Computed values

We ran r2SCAN on In₂Al₂PAs₃ (space group C2/m) and found that its electronic DOS in a window of about ±0.2 eV centered on the Fermi energy is 0.407 states/eV per atom.
We ran optB88-vdW on Cu₂Mg₂Ba (space group I4/mmm) and found that its heat of formation is -0.12 eV atom⁻¹.
When VSnS₄ (space group R3m) is calculated with LDA (remark: doubtful: it relaxed to a cell whose proportions differ from the given one's by over 8%), the electronic DOS in a window of about ±0.2 eV centered on the Fermi energy is 0.679 states/eV per atom and the maximum local spin moment is 0.000 μB.
When NiPt₂Co (space group P2/m) (+2.4% (001) biaxial strain) is calculated with HSE12, the volume per atom is 14.2 Å³ per atom.
When SnPb₃SeTe₃ (space group P4/mmm) (+1% (001) biaxial strain) is calculated with PBEsol, the lowest optical phonon frequency at Γ (imaginary shown as negative) is -41.32 1/cm.
We ran LDA on Sn₂AuNi₃ (space group P6/mmm) and found that its electronic DOS in a window of about ±0.2 eV centered on the Fermi energy is 0.589 states/eV per atom.
We ran PBEsol on RhLa₂ (space group Pnnm) and found that its λ is 0.727 and its electron mean free path at 300 K is 2.993 nm.
When SnNi (space group P6₃/mmc) (+1.5% [0001] uniaxial strain) is calculated with r2SCAN, the lowest optical phonon frequency at Γ (imaginary shown as negative) is 134.3 1/cm.
When RbCsGeCl₄ (space group I4mm) (+2% [110] uniaxial strain) is calculated with PET-MAD-S 1.6 (machine-learned potential), the strain energy is 0.875 meV atom⁻¹ and the tension-positive uniaxial stress is 0.423 GPa.
We ran MACE-MPA-0 (machine-learned potential) on ZrSc₄Al (space group P4/mmm) and found that its lowest optical phonon frequency at Γ (imaginary shown as negative) is 78.21 1/cm.
When CoZrGe₂ (space group P4/nmm) is calculated with PBEsol, the volume per atom is 15.6 Å³ per atom.
We ran PET-OMAD-S (machine-learned potential) on Hg₂MgS₃ (space group P3m1) and found that its shear modulus (VRH average) is 14.32 GPa, its VRH-averaged elastic modulus E is 39.69 GPa, its elastic modulus C11 is 78.94 GPa, its elastic modulus C12 is 53.18 GPa, its elastic modulus C13 is 42.73 GPa and its elastic modulus C33 is 85.79 GPa.
We ran MACE-MPA-0 (machine-learned potential) on InSrClBr₂ (space group P2₁/m) and found that its heat of formation is -1.79 eV atom⁻¹.
When AlIn₂Sb₃ (space group C222₁) is calculated with mTASK, the calculated Eg (direct) is 1.202 eV.
We ran RPA@r2SCAN on GaScN₂ (space group P2/m) and found that its heat of formation is -1.09 eV atom⁻¹.
When CsKAuAs (space group Ama2) (on the lattice of RbKAuAs) is calculated with PET-MAD-S 1.6 (machine-learned potential) (remark: without LO-TO splitting), the highest-frequency Γ mode without LO–TO splitting is 212 1/cm.
We ran PBEsol on Zr4SiGe3 (space group Pm) and found that its volume per atom is 18.1 Å³ per atom.
We ran r2SCAN on Hf₂OSe (space group P6₃/mmc) and found that its theoretical density is 12.30 g/cm³, its avg. NN distance rNN is 2.438 Å, its a-axis lattice constant is 3.223 Å, its unit-cell edge length c is 13.56 Å and its mean distance between the oxygen site and the 6 closest atoms is 2.351 Å.
We ran r2SCAN+D3(BJ) on Al₂Ga₃N₄P (space group R3m) and found that its volume per atom is 12.4 Å³ per atom.
We ran r2SCAN+D3(BJ) on RbNaAg4Au2S4 (space group C2/m) and found that its me* is 0.39 m_e.
We ran HSE06 on ZnMgSi₂Sb₃P (space group P1) (+1.6% uniaxial deformation along [001], cell otherwise fixed) and found that its avg. NN distance rNN is 2.454 Å, its shortest bond length from Si to its first coordination sphere is 2.298 Å and its longest Si–X distance (X = first-shell neighbor) is 2.607 Å.
When Si₃C₂ (space group Cm) (-1.6% (001) biaxial strain) is calculated with GFN1-xTB (tight binding), the volume per atom is 12.7 Å³ per atom.
When Nb₄S₃Se₅ (space group P3m1) is calculated with SCAN+rVV10, the calculated band gap Eg is 0.00 eV.
When In₃LuO₄F₄ (space group P1) is calculated with r2SCAN, the volume per atom is 12.8 Å³ per atom.
We ran r2SCAN on B2 RuAl (space group Pm-3m) (+1.5% biaxial strain in the (110) plane, other dimensions held) and found that its lowest optical phonon frequency at Γ (imaginary shown as negative) is 294.6 1/cm.
We ran PBEsol on Ca₃GeN₃ (space group R-3) and found that its lowest optical phonon frequency at Γ (imaginary shown as negative) is 139.3 1/cm.
When PoGa₂S₄ (space group I4/m) (+1.2% (001) biaxial strain) is calculated with r2SCAN, the strain energy is 0.821 meV atom⁻¹ and the average in-plane stress (tensile positive) is 0.428 GPa.
When brookite TiO₂ (+0.8% [001] uniaxial strain) is calculated with PET-OMat-S+D3(BJ) (machine-learned potential), the strain energy is 0.397 meV atom⁻¹ and the tension-positive uniaxial stress is 1.569 GPa.
When Co₄La₂Sb₃As (space group Amm2) is calculated with PBEsol+DMFT, the calculated band gap Eg is 0.00 eV.
We ran HISS on VTaCSe₂ (space group P3m1) and found that its electronic DOS in a window of about ±0.2 eV centered on the Fermi energy is 0.209 states/eV per atom.
When Zn₃Mg₄O₇ (space group I4/mmm) is calculated with rigid-ion Morse (force field), the lowest optical phonon frequency at Γ (imaginary shown as negative) is 98.39 1/cm.
We ran r2SCAN on CsSbO₂ (space group C2/c) and found that its theoretical density is 4.944 g/cm³, its avg. NN distance rNN is 2.232 Å, its a-axis lattice constant is 8.117 Å, its b-axis length is 10.01 Å, its unit-cell edge length c is 5.573 Å and its lattice angle β of the conventional cell is 121.7 deg. Experimentally, it has a = 8.102, b = 9.772, c = 5.576 Å (single crystal, 293 K, single-crystal X-ray diffraction, on the paper's own axes).